PBEsol predicts that TiNbMoRh [F-43m] has a density of states N(E) averaged over approximately E<sub>F</sub> ± 0.2 eV of 0.509 states/eV per atom, a mean Fermi velocity ⟨v<sub>F</sub>⟩ of 3.382 10⁵ m/s, a G<sub>Hill</sub> of 96.32 GPa, a VRH-averaged elastic modulus E of 252.6 GPa, an elastic stiffness constant C<sub>11</sub> of 398.8 GPa and an elastic stiffness constant C<sub>12</sub> of 135.2 GPa.
PBEsol predicts that layered LiCoO2 [R-3m] (at 10 GPa) has a unit-cell parameter a of 2.777 Å, a unit-cell edge length c of 13.39 Å, a density ρ of 5.450 g/cc, a ⟨d<sub>NN</sub>⟩ of 1.923 Å, a distance from cobalt to the closest atom in its first coordination shell of 1.889 Å and a distance from Co to its farthest first-shell neighbor of 1.889 Å. Experimentally, LiCoO2 (HT-LCO, layered, R-3m) at ambient pressure has a = 2.816, c = 14.08 Å. Experimentally, LiCoO2 (layered rhombohedral, R-3m) at ambient pressure has a density of 5.05 g/cm³.
PBE predicts that KNa3I4 [Pm-3m] has a ΔE<sub>f</sub> of -1.40 eV per atom.
HSE06 gives rock-salt sodium fluoride a theoretical minimum direct band gap of 8.500 eV. Measurements on NaF (Fm-3m) find a band gap of 11.5 eV.
PW91 predicts that GaInN4Sb2 [I-4, tetragonal] (same cell size and shape as InGaAl2N4) has a density of states N(E) averaged over approximately E<sub>F</sub> ± 0.2 eV of 0.402 states/eV per atom.
GW (G0W0 from PBE) predicts that SiSn [P-6m2] has a theoretical minimum direct band gap of 0.527 eV.
PBEsol gives Hf1 N1 Nb1 [P3m1] (with the lattice vectors of HfMoN) a phonon-induced electrical resistivity parallel to the basal plane at 300 K of 27.99 μΩ cm, a phonon-limited resistivity along the c axis at 300 K of 24.12 μΩ cm, an electron-phonon coupling parameter of 0.195 and an electron mean free path (EMFP) at 300 K of 12.11 nm.
PBEsol predicts that rock-salt yttrium monosulfide has a density of states N(E) averaged over approximately E<sub>F</sub> ± 0.2 eV of 0.435 states/eV per atom, a mean Fermi velocity ⟨v<sub>F</sub>⟩ of 9.140 10⁵ m/s, a free-carrier plasma energy averaged over all directions of 6.944 eV and an orientation-averaged ρλ product of 9.757 10⁻¹⁶ Ω m².
RPBE predicts that ZnGeN2 [R-3m] has an electron effective mass m* of 0.42 m₀.
PET-OMAD-S (machine-learned potential) predicts that NbAs<sub>2</sub> (niobium diarsenide) [C2/m] has a B<sub>0</sub> of 123 GPa.
r2SCAN gives hcp lutetium (ε<sub>biax</sub> = +3% in the (0001) plane) (remark: without LO-TO splitting) a maximum zone-center phonon frequency (no LO-TO splitting) of 130 1/cm.
HSE06@PBE predicts that dolomite CaMgC<sub>2</sub>O<sub>6</sub> [R-3] (ε<sub>biax</sub> = -3% in the (0001) plane) has a theoretical minimum direct band gap of 7.646 eV.
CHGNet 0.3.0 (machine-learned potential) gives AlB2-type magnesium diboride [P6/mmm] (+0.8% uniaxial deformation along [0001]) a total energy per atom referenced to zero strain of 0.530 meV/atom and a σ<sub>uniaxial</sub> (tensile > 0) of 2.190 GPa.
PBEsol gives zinc-blende gallium(III) phosphide a static dielectric constant κ of 12.6. In the lab, GaP (F-43m) shows a static permittivity of 10.7.
PBEsol gives Ca1 Pd5 [P6/mmm] a density of states N(E) averaged over approximately E<sub>F</sub> ± 0.2 eV of 0.865 states/eV per atom, a G<sub>Hill</sub> of 60.59 GPa, a VRH-averaged elastic modulus E of 158.5 GPa, an elastic stiffness constant C<sub>11</sub> of 205.5 GPa, an elastic stiffness constant C<sub>12</sub> of 94.25 GPa and an elastic stiffness constant C<sub>13</sub> of 94.44 GPa.
HSE06@PBE gives Al1 B1 N2 [R3m] a theoretical energy gap of 4.47 eV.
r2SCAN gives GaBP2 [P-4m2] an electron effective mass m* of 0.26 m₀.
PBEsol gives Na1 Se2 Y1 [R-3m] (ε<sub>biax</sub> = -2.4% in the (0001) plane) a theoretical minimum direct band gap of 2.435 eV.
PBEsol predicts that C54 TiSi2 [Fddd] (+1.5% uniaxial strain along [010]) has a distance from Si to its farthest first-shell neighbor of 2.792 Å and an average transverse strain of -0.096 %.
LDA gives Al1 B1 P2 [P-4m2] a G<sub>Hill</sub> of 77.56 GPa, a VRH-averaged elastic modulus E of 191.4 GPa, a max. Γ phonon freq. (computed cell) of 674.1 1/cm, a Poisson's ratio from the Hill-averaged bulk and shear moduli of 0.234, a longitudinal sound velocity v<sub>l</sub> (polycrystalline) of 9.112 km/s and a S-wave velocity of the polycrystalline material of 5.369 km/s.
PBE gives GeS2 [I-42d] (on the lattice of GeSe2) a reciprocal of the direction-averaged inverse hole effective mass of 2.089 m₀.
r2SCAN predicts that B2 ruthenium aluminide (remark: without LO-TO splitting) has a maximum zone-center phonon frequency (no LO-TO splitting) of 323 1/cm.
PET-OMAD-S (machine-learned potential) gives K<sub>3</sub>As (potassium arsenide) [P6<sub>3</sub>/mmc] an average volume per atom of 36.5 Å^3/atom. Experimentally, it has a volume of 36.99 Å³/atom (diffraction).
PBE gives rock-salt magnesia a theoretical energy gap of 4.49 eV. In the lab, it shows a band gap of 7.8 eV (rock-salt, approximate).
PBEsol gives Ca1 Sb2 Zn2 [P-3m1] a density of states N(E) averaged over approximately E<sub>F</sub> ± 0.2 eV of 0.046 states/eV per atom.
PW91 predicts that Ca3 Pb1 Te4 [Pm-3m] has an electron effective mass m* of 0.13 m₀.
PBEsol gives Nb3Sb [Pm-3n] a G<sub>Hill</sub> of 89.18 GPa, a VRH-averaged elastic modulus E of 231.0 GPa, an elastic stiffness constant C<sub>11</sub> of 336.2 GPa, an elastic stiffness constant C<sub>12</sub> of 113.4 GPa, an elastic stiffness constant C<sub>44</sub> of 76.81 GPa and a Poisson's ratio from the Hill-averaged bulk and shear moduli of 0.295.
MEAM (force field) predicts that alpha-zirconium [P6<sub>3</sub>/mmc] (-1.2% uniaxial deformation along [11-20]) has a total energy per atom referenced to zero strain of 1.174 meV/atom and a σ<sub>uniaxial</sub> (tensile > 0) of -1.370 GPa.
PBEsol predicts that Li1 Pb2 Sn1 [Fm-3m] has a ΔE<sub>f</sub> of -0.09 eV per atom.
r2SCAN predicts that zinc-blende ZnS (-1% uniaxial deformation along [110]) has a reciprocal of the direction-averaged inverse hole effective mass of 0.399 m₀, a total energy per atom referenced to zero strain of 0.625 meV/atom and a σ<sub>uniaxial</sub> (tensile > 0) of -0.956 GPa. In the lab, unstrained ZnS (zincblende, F-43m) shows a hole mass of 0.59 m_e (300 K).
PBEsol predicts that β-cadmium indium selenide [I-4] has a G<sub>Hill</sub> of 15.47 GPa, a VRH-averaged elastic modulus E of 39.43 GPa, an elastic stiffness constant C<sub>11</sub> of 39.76 GPa, an elastic stiffness constant C<sub>12</sub> of 21.88 GPa and an elastic stiffness constant C<sub>13</sub> of 24.10 GPa.
GW (G0W0 from PBE) gives half-Heusler YNiSb (at 3 GPa) a theoretical minimum direct band gap of 1.647 eV.